Computed values

| Crystal | Space group | System | Theory | Result | experiment |
|---|---|---|---|---|---|
| HfMnRu$_2$ | No. 123 | on the lattice of NbMnRu2 | PBEsol | density of states within about 0.2 eV of the Fermi level 0.524 states/eV per atom; mean Fermi velocity 4.312 10⁵ m/s; spin polarisation near the Fermi level 50.94 %; largest spin moment on one atom 3.154 μB | - |
| Mg2Sc2Pt3 | R-3m | - | PBEsol | density of states within about 0.2 eV of the Fermi level 0.534 states/eV per atom; shear modulus (Hill average) 42.28 GPa; Young's modulus (Hill average) 112.3 GPa; elastic constant C11 180.2 GPa; elastic constant C12 94.56 GPa; elastic constant C13 70.96 GPa | - |
| Co3Ni | Pm-3m | at 6 GPa | PBEsol | density of states within about 0.2 eV of the Fermi level 1.064 states/eV per atom; spin polarisation near the Fermi level -71.66 %; largest spin moment on one atom 1.629 μB | - |
| Nb2Pd | P4/nmm | - | vdW-DF-cx | density of states within about 0.2 eV of the Fermi level 0.829 states/eV per atom | - |
| Ti2GaN | R-3m | - | rev-vdW-DF2 | density of states within about 0.2 eV of the Fermi level 0.434 states/eV per atom; mean Fermi velocity 3.227 10⁵ m/s | - |
| Co$_2$AlGe | No. 123 | - | PBEsol+SOC | density of states within about 0.2 eV of the Fermi level 0.406 states/eV per atom; largest spin moment on one atom 0.611 μB; largest orbital moment on one atom, in size 0.021 μB | - |
| ScPdCuZn | No. 216 | - | LDA | density of states within about 0.2 eV of the Fermi level 0.542 states/eV per atom; mean Fermi velocity 5.946 10⁵ m/s | - |
| VCu2Al | Fm-3m | - | PBEsol | density of states within about 0.2 eV of the Fermi level 0.942 states/eV per atom; mean Fermi velocity 2.156 10⁵ m/s; spin polarisation near the Fermi level 64.07 %; shear modulus (Hill average) 51.07 GPa; Young's modulus (Hill average) 138.0 GPa; elastic constant C11 173.7 GPa | - |
| ordered CuIn$_{0.5}$Ga$_{0.5}$ | No. 123 | - | r2SCAN+SOC | density of states within about 0.2 eV of the Fermi level 0.329 states/eV per atom | - |
| SrNiSn$_3$ | No. 107 | - | LDA | density of states within about 0.2 eV of the Fermi level 0.328 states/eV per atom | - |
| OsPt5 | Cmmm | - | r2SCAN+rVV10 | density of states within about 0.2 eV of the Fermi level 1.215 states/eV per atom | - |
| Hg2Al | P63mc | - | r2SCAN+rVV10 | density of states within about 0.2 eV of the Fermi level 0.349 states/eV per atom | - |
| MoAgNi$_2$ | No. 119 | - | WC | density of states within about 0.2 eV of the Fermi level 1.027 states/eV per atom; mean Fermi velocity 2.298 10⁵ m/s | - |
| VSi$_2$ | No. 70 | -0.5% biaxial strain in the (100) plane | AM05 | density of states within about 0.2 eV of the Fermi level 0.499 states/eV per atom; energy relative to the unstrained cell 0.914 meV/atom; mean in-plane stress, positive in tension -2.360 GPa | - |
| AgCu5 | P4/mmm | - | PBEsol | density of states within about 0.2 eV of the Fermi level 0.301 states/eV per atom; shear modulus (Hill average) 49.69 GPa; Young's modulus (Hill average) 134.8 GPa; elastic constant C11 233.8 GPa; elastic constant C12 93.85 GPa; elastic constant C13 144.3 GPa | - |
| SrMgSn$_3$ | No. 119 | - | vdW-DF3-opt1 | density of states within about 0.2 eV of the Fermi level 0.495 states/eV per atom | - |
| Y2Rh3Ge | R-3m | - | r²SCAN | density of states within about 0.2 eV of the Fermi level 0.518 states/eV per atom; Drude plasma energy (mean over directions) 4.346 eV; Drude plasma energy (in the basal plane) 3.450 eV; Drude plasma energy (along c) 5.732 eV; resistivity times mean free path, ρλ (mean over directions) 13.61 10⁻¹⁶ Ω m²; resistivity times mean free path, ρλ (in the basal plane) 20.17 10⁻¹⁶ Ω m² | - |
| Pt | Fm-3m | +3% uniaxial strain along [001] | OFR2 | density of states within about 0.2 eV of the Fermi level 1.801 states/eV per atom; mean Fermi velocity 4.219 10⁵ m/s; Drude plasma energy (mean over directions) 8.784 eV; Drude plasma energy (in the basal plane) 8.820 eV; Drude plasma energy (along c) 8.712 eV; resistivity times mean free path, ρλ (mean over directions) 3.585 10⁻¹⁶ Ω m² | unstrained Pt (Fm-3m): plasma energy 5.1 eV, plasma energy 5.15 eV (Drude fit by eye to infrared optical constants); unstrained Pt (fcc, Fm-3m): plasma energy 5.15 eV (optical) |
| In$_3$NAsSb | No. 156 | +1% uniaxial strain along [1-100] | r²SCAN | density of states within about 0.2 eV of the Fermi level 0.153 states/eV per atom; energy relative to the unstrained cell 0.236 meV/atom; uniaxial stress, positive in tension 0.389 GPa | - |
| AuCoP | No. 129 | on the lattice of RhCoP | PBEsol | density of states within about 0.2 eV of the Fermi level 0.758 states/eV per atom | - |
| Rh3Sn | Pm-3m | - | HSE06 | density of states within about 0.2 eV of the Fermi level 0.540 states/eV per atom; mean Fermi velocity 5.280 10⁵ m/s; shear modulus (Hill average) 79.31 GPa; Young's modulus (Hill average) 213.4 GPa; elastic constant C11 285.2 GPa; elastic constant C12 203.0 GPa | - |
| TiPtAl$_2$ | No. 123 | on the lattice of TiCuAl2 | HSE06 | density of states within about 0.2 eV of the Fermi level 0.318 states/eV per atom; mean Fermi velocity 7.446 10⁵ m/s | - |
| W$_2$MoPd | No. 123 | - | LDA (VWN) | density of states within about 0.2 eV of the Fermi level 0.917 states/eV per atom; mean Fermi velocity 3.758 10⁵ m/s | - |
| Ti$_2$W$_2$CN | No. 44 | - | LDA | density of states within about 0.2 eV of the Fermi level 0.641 states/eV per atom | - |